Computed values

crystal	space group	lab value	functional	volume [Å³/atom]
Co	Fm-3m	volume = 11.17 Å³/atom (diffraction)	DFT-LDA	10.1
Dy<sub>2</sub>Gd<sub>2</sub>B<sub>5</sub>	Pbam, No. 55	-	PBE+U	18.7